Simulation summary

According to r2SCAN, SrCaPt3Zn (space group R3m) (at 15 GPa) has a density of states within about 0.2 eV of the Fermi level of 0.242 states/eV per atom.
At the LDA level, Zn₄SnS₅ (space group I4/mmm) shows a density of states within about 0.2 eV of the Fermi level of 0.163 states/eV per atom.
According to r²SCAN-L, TiPtPdZn (space group I4̄m2) (with the lattice vectors of ScPtPdZn) has a density of states within about 0.2 eV of the Fermi level of 0.636 states/eV per atom and a mean Fermi velocity of 2.190 10⁵ m/s.
According to LDA, NbCo₃Al₂ (space group P4/mmm) has a density of states within about 0.2 eV of the Fermi level of 0.517 states/eV per atom, a shear modulus (Hill average) of 117.2 GPa, a Young's modulus (Hill average) of 298.5 GPa, an elastic constant C11 of 365.1 GPa, an elastic constant C12 of 134.4 GPa and an elastic constant C13 of 159.0 GPa.
At the WC level, CaLiPb (space group I4/mmm) shows a density of states within about 0.2 eV of the Fermi level of 0.640 states/eV per atom.
According to SOGGA11, NbNi (space group P4/mmm) (with the lattice vectors of VNi) has a density of states within about 0.2 eV of the Fermi level of 0.724 states/eV per atom, a mean Fermi velocity of 5.088 10⁵ m/s and a largest spin moment on one atom of 0.000 μB.
At the rev-vdW-DF2 level, Zr4CN2 (space group I4/mmm) shows a density of states within about 0.2 eV of the Fermi level of 0.522 states/eV per atom.
At the LAK level, Hf₄AsGeN₂ (space group P6̄m2) shows a density of states within about 0.2 eV of the Fermi level of 0.260 states/eV per atom.
According to TM, V2Mn3Al (space group Cmmm) (remark: doubtful) has a density of states within about 0.2 eV of the Fermi level of 0.541 states/eV per atom, a spin polarisation near the Fermi level of -22.52 % and a largest spin moment on one atom of 2.126 μB.
At the HSEsol level, Ni₄Au (space group R3̄m) (at 8 GPa) (remark: doubtful: the cell isn't fully relaxed) shows a density of states within about 0.2 eV of the Fermi level of 0.434 states/eV per atom, a spin polarisation near the Fermi level of -55.02 % and a largest spin moment on one atom of 1.003 μB.
At the r2SCAN level, TaCo₂Al (space group Fm3̄m) ([110] axis strained by -2.25%, remaining dimensions unchanged) shows a density of states within about 0.2 eV of the Fermi level of 0.204 states/eV per atom, a mean Fermi velocity of 4.913 10⁵ m/s, a spin polarisation near the Fermi level of 100 %, a largest spin moment on one atom of 1.153 μB, an energy relative to the unstrained cell of 8.289 meV/atom and a uniaxial stress, positive in tension of -9.336 GPa. In experiments on unstrained TaCo2Al (Fm-3m), the ordered moment is 0.75 μB (for Co).
At the r2SCAN level, V₂SiMoC₄ (space group P3m1) shows a density of states within about 0.2 eV of the Fermi level of 0.499 states/eV per atom.
According to LDA, NbTi₃Si₂Ge₂ (space group Pmmm) has a density of states within about 0.2 eV of the Fermi level of 0.623 states/eV per atom.
At the r2SCAN level, Nb3V2Cr (space group Cmmm) (+2.4% biaxial strain in the (001) plane) shows a density of states within about 0.2 eV of the Fermi level of 1.382 states/eV per atom, an energy relative to the unstrained cell of 12.53 meV/atom and a mean in-plane stress, positive in tension of 5.328 GPa.
At the r²SCAN+D3(BJ) level, ZrTiN2 (space group Pmmn) shows a density of states within about 0.2 eV of the Fermi level of 0.372 states/eV per atom.
According to LDA, Cr₂AlB (space group P6₃/mmc) (under uniaxial strain of -1.6% in the [112̄0] direction) has a density of states within about 0.2 eV of the Fermi level of 0.856 states/eV per atom, an energy relative to the unstrained cell of 2.425 meV/atom and a uniaxial stress, positive in tension of -4.522 GPa.
According to MS-B86bl, Ba₂Fe₂Rh₂BiAs₃ (space group C2) has a density of states within about 0.2 eV of the Fermi level of 0.513 states/eV per atom.
At the r²SCAN+rVV10 level, TaPt (space group Cmcm) shows a density of states within about 0.2 eV of the Fermi level of 0.768 states/eV per atom and a mean Fermi velocity of 3.602 10⁵ m/s.
According to HSE06, RhPt3 (space group Pm-3m) has a density of states within about 0.2 eV of the Fermi level of 1.386 states/eV per atom and a mean Fermi velocity of 3.813 10⁵ m/s.
According to r2SCAN, ordered Sn₀.₅Ge₀.₂₅Si₀.₂₅ (space group Fmm2) has a density of states within about 0.2 eV of the Fermi level of 0.069 states/eV per atom.
At the BEEF-vdW level, ordered MoGe₀.₅Si₁.₅ (space group P4mm) shows a density of states within about 0.2 eV of the Fermi level of 0.102 states/eV per atom.
According to PBEsol+SOC, Co₂ZnSn (space group Fm3̄m) ((110) in-plane biaxial strain of +2.4%) has a density of states within about 0.2 eV of the Fermi level of 0.679 states/eV per atom, a largest spin moment on one atom of 0.256 μB and a largest orbital moment on one atom, in size of 0.011 μB.
At the WC level, Mn (space group R-3m) shows a density of states within about 0.2 eV of the Fermi level of 1.395 states/eV per atom and a mean Fermi velocity of 2.927 10⁵ m/s.
According to r²SCAN+rVV10, ZrSnSeTe₃ (space group P3m1) has a density of states within about 0.2 eV of the Fermi level of 0.486 states/eV per atom.
At the PBEsol level, HfVCN (space group Pmn2₁) shows a density of states within about 0.2 eV of the Fermi level of 0.338 states/eV per atom, a shear modulus (Hill average) of 105.5 GPa, a Young's modulus (Hill average) of 277.3 GPa, a Poisson's ratio (Hill average) of 0.314, a longitudinal speed of sound in a polycrystal of 6.251 km/s and a transverse speed of sound in a polycrystal of 3.256 km/s.
According to r²SCAN+rVV10, NiAs-type TiSe (space group P6₃/mmc) ((112̄0) in-plane biaxial strain of +2%) has a density of states within about 0.2 eV of the Fermi level of 0.536 states/eV per atom, an energy relative to the unstrained cell of 8.906 meV/atom and a mean in-plane stress, positive in tension of 4.532 GPa.
According to r²SCAN+SOC, La₂Ru₂GeSi (space group P4mm) has a density of states within about 0.2 eV of the Fermi level of 0.723 states/eV per atom.
At the PBEsol level, Pd₂CuAl₃ (space group P4/mmm) shows a density of states within about 0.2 eV of the Fermi level of 0.273 states/eV per atom, a Drude plasma energy (mean over directions) of 6.722 eV, a Drude plasma energy (in the basal plane) of 7.275 eV, a Drude plasma energy (along c) of 5.450 eV, a resistivity times mean free path, ρλ (mean over directions) of 10.58 10⁻¹⁶ Ω m² and a resistivity times mean free path, ρλ (in the basal plane) of 9.362 10⁻¹⁶ Ω m².
According to r²SCAN+rVV10, Ti₅Co (space group P4/mmm) (remark: doubtful: the cells may be in different spin or electronic states, so their differences needn't come from the stated change) has a density of states within about 0.2 eV of the Fermi level of 1.115 states/eV per atom.
According to LDA (VWN), Ti5Pd (space group Cmmm) (+3% uniaxial strain along [100], other dimensions held) has a density of states within about 0.2 eV of the Fermi level of 1.548 states/eV per atom.
According to PBEsol, NiAgAl₂ (space group R3m) has a density of states within about 0.2 eV of the Fermi level of 0.450 states/eV per atom, a mean Fermi velocity of 5.292 10⁵ m/s, a shear modulus (Hill average) of 43.82 GPa, a Young's modulus (Hill average) of 116.9 GPa, an elastic constant C11 of 166.5 GPa and an elastic constant C12 of 97.49 GPa.
At the HSE03+SOC level, BaMg2Cu2 (space group I4/mmm) shows a density of states within about 0.2 eV of the Fermi level of 0.489 states/eV per atom.